Arsenic at the tellurium position (6-fold site) in a sheet of Sb2Te3 (in-plane strain εxx = εyy = -2%, 16.7% As) was studied in PBE, where its work function equals 4.92 eV. wurtzite AlAs(10-10) (10.5 Å slab) was studied in PBE, where its surface energy equals 0.62 J/m2. Within PBEsol, magnesium at the gallium position in GaIn2Sb3 (No. 156) (1-in-4 replacement) is found to have a density of states within about 0.4 eV of the Fermi level of 0.169 states/eV per atom. Within PBEsol, Si4CGe3(010) (No. 8) (7.3 Å slab) is found to have a work function of 4.87 eV. Within PBE+D3, nitrogen at the oxygen position (site 3 of 3) in Li3AsO4 (No. 31) (1-in-16 replacement) (remark: doubtful: it includes the strain energy of another functional's geometry) is found to have a substitution energy of 4.94 eV. A neutral H interstitial in YIn2AlO6 (R3) (40-atom cell) was studied in PBEsol, where its largest shift of a host atom equals 0.216 Å. Within PBEsol, NbTiO4(100) (No. 119) (7.8 Å slab) is found to have a surface energy of 0.67 J/m2. Within PBE, GaInAsSb(11-20) (No. 156) (8.7 Å slab) is found to have a surface energy of 0.22 J/m2. Within PBEsol, a neutral O interstitial in FeNiB2 (I-4m2) (32-atom cell, from the pure elements) is found to have a formation energy of 2.21 eV. Within PBEsol, NbTaLi2O6 (No. 146) is found to have an elastic Debye temperature of 543.5 K. Within PBE, a neutral aluminum-site vacancy in Al2Sc2YN5 (No. 12) (calculated in a cell of 30 atoms) is found to have a mean outward shift of the defect site's first shell of neighbours of 0.210 Å and a largest shift of a host atom of 0.283 Å. MoSi2-type CuHf2(001) (5.5 Å slab) was studied in PBEsol, where its density of states within about 0.2 eV of the Fermi level equals 2.265 states/eV per atom. Within MACE-MPA-0 (machine-learned potential), HgAg2SiTe4 (No. 121) (remark: without LO-TO splitting) is found to have a highest zone-center phonon of 295 cm-1. Within PBE, β-MoB2(11-20) (No. 166) (7.5 Å slab) is found to have a density of states within about 0.2 eV of the Fermi level of 0.457 states/eV per atom. Within PBEsol, the (100) surface of FeB-type TiSi (Pnma) (6.4 Å film) is found to have a density of states within about 0.2 eV of the Fermi level of 0.529 states/eV per atom. MnCaSi(100) (No. 129) (3.9 Å slab) was studied in PBEsol, where its surface energy equals 1.34 J/m2. The (111) surface of fluorite CdF2 (Fm-3m) (12.7 Å film) was studied in r2SCAN, where its computed smallest direct gap equals 4.203 eV. As measured, bulk CdF2 (Fm-3m) has a smallest direct gap of 8.7 eV. body-centered tetragonal In(100) (5.0 Å slab) was studied in rev-vdW-DF2, where its work function equals 4.16 eV. In experiments on In (I4/mmm), the work function is 4.09 eV (polycrystal, photoelectric effect). Within revPBE, Ru2NbTi(110) (No. 123) (6.5 Å slab) (remark: doubtful) is found to have a density of states within about 0.2 eV of the Fermi level of 0.769 states/eV per atom. 3C-SiC (No. 216) was studied in HSE06, where its computed band gap equals 2.51 eV. Experiment gives SiC (F-43m) a band gap of 2.3 eV (β (cubic, 3C)). YSc3HfZrO10 (Cm) was studied in PBE, where its electron effective mass equals 2.78 m_e. A sheet of Ga2TeSe was studied in revPBE+D3(BJ), where its computed widest gap near the Fermi level equals 1.512 eV and its computed gap between filled and empty levels equals 1.512 eV. hexagonal close-packed Ir(11-20) (6.9 Å slab) was studied in SevenNet-l3i5 (machine-learned potential), where its surface energy equals 2.41 J/m2. The (110) surface of Ni3Al4 (C2/m) (3.6 Å film) was studied in PBEsol, where its surface energy equals 1.82 J/m2. Gallium at the cadmium position in NiCdS2 (No. 156) (25% Ga doping) was studied in PBE, where its lattice constant a equals 3.829 Å, its lattice constant c equals 6.370 Å, its mean distance from the doped site to its 4 nearest neighbours equals 2.319 Å and its change in volume per atom equals -3.169 %. Within PBE, Pd5Co2Fe (No. 6) is found to have a density of states within about 0.4 eV of the Fermi level of 0.979 states/eV per atom, a spin polarisation near the Fermi level of -56.39 % and a largest spin moment on one atom of 3.030 μB. MgZn3Si4N8 (P1) was studied in PET-OMAD-S (machine-learned potential), where its volume equals 10.4 Å³/atom. Within rev-vdW-DF2, a neutral selenium-site vacancy (next to 2 Mo and 1 Nb) in MoWNb2Se8 (No. 25) (24-atom cell, chemical potentials of the pure elements) is found to have a formation energy of 2.88 eV. NbPO5(100) (No. 129) (9.7 Å slab) was studied in SevenNet-0+D3(BJ) (machine-learned potential), where its surface energy equals 1.30 J/m2. Within r2SCAN, Hf2Zr4CN5 (C2/m) is found to have a density of 9.240 g/cm³, a mean distance to the nearest neighbour of 2.272 Å, a lattice constant a of 14.13 Å, a lattice constant b of 3.243 Å, a lattice constant c of 6.479 Å and a β of the conventional cell of 103.3 °. Within TPSS, ZnHg2Te3(100) (No. 44) (9.1 Å slab) is found to have a computed band gap of 0.95 eV. Within PBEsol, indium at the germanium position in antifluorite Mg2Ge (1-in-16 replacement) is found to have a substitution energy of 1.14 eV.